Computed values

Q: What does r2SCAN0 give for In2S2Te in I41md?
A: The mean atomic volume is 32 Å^3/atom.

Task: estimate the SOGGA11 result for Ca6InGaO2 in Fm-3m, no. 225.
Answer: mean atomic volume 24 Å^3/atom

Measurements on GeTe (Fm-3m) find a volume of 27.27 Å³/atom (diffraction).
Task: estimate the MACE-MPA-0 (machine-learned potential) result for cubic GeTe.
Answer: mean atomic volume 27 Å^3/atom

Q: What does BLYP give for ordered In0.5Al0.5Sb in P3m1, no. 156?
A: The mean atomic volume is 35 Å^3/atom.

Task: estimate the PET-OMat-S (machine-learned potential) result for AgSn2P3 in Cc, no. 9.
Answer: mean atomic volume 25 Å^3/atom

Task: estimate the r²SCAN result for CaBi in P63/mmc, no. 194.
Answer: mean atomic volume 35 Å^3/atom

Task: estimate the r²SCAN result for ordered Mg0.5Zn0.5S in P-4m2, no. 115.
Answer: mean atomic volume 21 Å^3/atom

Q: What does r²SCAN give for CaRhCl6 in R-3m, no. 166?
A: The mean atomic volume is 31 Å^3/atom.

Q: What does GGA-PBEsol give for Au2NiSn in P4/mmm, no. 123?
A: The mean atomic volume is 16 Å^3/atom.

When NaNiO2 (C2/m) is measured, the volume is 9.98 Å³/atom (diffraction).
Task: estimate the r²SCAN result for NaNiO2 in P21/c, no. 14.
Answer: mean atomic volume 10 Å^3/atom

Task: estimate the PET-OMat-S (machine-learned potential) result for CsVBr6 in C2/m, no. 12.
Answer: mean atomic volume 39 Å^3/atom

Task: estimate the LDA result for Y4AsTe3 in Cmmm, no. 65.
Answer: mean atomic volume 26 Å^3/atom

Experiment gives AuMg (Pm-3m) a volume of 17.31 Å³/atom (diffraction).
Task: estimate the r²SCAN result for CsCl-type AuMg.
Answer: mean atomic volume 18 Å^3/atom

Q: What does r²SCAN give for Sr2Ag2CoO2S2 in I4/mmm, no. 139?
A: The mean atomic volume is 17 Å^3/atom.

As measured, CoZr (Pm-3m) has a volume of 16.09 Å³/atom (diffraction).
Task: estimate the LDA result for B2 CoZr in Pm-3m, no. 221 (remark: not the ground state).
Answer: mean atomic volume 15 Å^3/atom

Task: estimate the PET-OMat-S (machine-learned potential) result for TaZr3C2N2 in P-6m2, no. 187.
Answer: mean atomic volume 12 Å^3/atom

Task: estimate the HSE result for Mg3Ir2RhSn3 in P-62m, no. 189.
Answer: mean atomic volume 18 Å^3/atom

Task: estimate the HSE12s result for ZrAgInAl in Pmmm, no. 47.
Answer: mean atomic volume 19 Å^3/atom

Task: estimate the PET-MAD-S 1.6 (machine-learned potential) result for MgZn2O3 in I4/mmm, no. 139 (at 1.5 GPa).
Answer: mean atomic volume 10 Å^3/atom

Experiment gives Co2Si (Pnma) a volume of 10.89 Å³/atom (diffraction).
Task: estimate the HSE result for Co2Si in Fm-3m (remark: doubtful).
Answer: mean atomic volume 12 Å^3/atom

Q: What does r²SCAN give for ordered Mg0.25Cd0.75O in P-43m, no. 215 (-0.75% [110] uniaxial strain)?
A: The mean atomic volume is 15 Å^3/atom.

Q: What does BEEF-vdW give for HfSn2S4Se2 in P-3m1, no. 164?
A: The mean atomic volume is 26 Å^3/atom.

Q: What does HSE give for CoAl in Pmmn, no. 59 (remark: doubtful: it relaxed to a cell whose proportions differ from the given one's by over 8%)?
A: The mean atomic volume is 13 Å^3/atom.

Q: What does GGA-PBEsol give for Au2Pb2BiSb in P-4m2?
A: The mean atomic volume is 27 Å^3/atom.

Task: estimate the HSE result for Ti6Al2N in Fm-3m.
Answer: mean atomic volume 15 Å^3/atom

Q: What does PET-OMAD-S (machine-learned potential) give for Mg4AsSe2Cl in I4/mmm?
A: The mean atomic volume is 20 Å^3/atom.

Q: What does SevenNet-0 (machine-learned potential) give for CrRh4 in I4/m, no. 87 (-1% [100] uniaxial strain)?
A: The mean atomic volume is 14 Å^3/atom.

Task: estimate the PET-MAD-S 1.6 (machine-learned potential) result for MgPtZn in Pm, no. 6.
Answer: mean atomic volume 15 Å^3/atom

Task: estimate the GGA-PBEsol result for Ba3As2Bi in P-62m, no. 189.
Answer: mean atomic volume 38 Å^3/atom

Task: estimate the LDA result for InBiO4 in Cmmm (-0.75% biaxial strain in the (001) plane).
Answer: mean atomic volume 13 Å^3/atom

Experimentally, As2S3 (P21/c) has a volume of 23.38 Å³/atom (diffraction).
Q: What does PET-OMat-S+D3(BJ) (machine-learned potential) give for As2S3 in Pnma, no. 62?
A: The mean atomic volume is 21 Å^3/atom.

Q: What does r2SCAN+D3(BJ)-ATM give for Na3AlAsP in C2/m, no. 12?
A: The mean atomic volume is 23 Å^3/atom.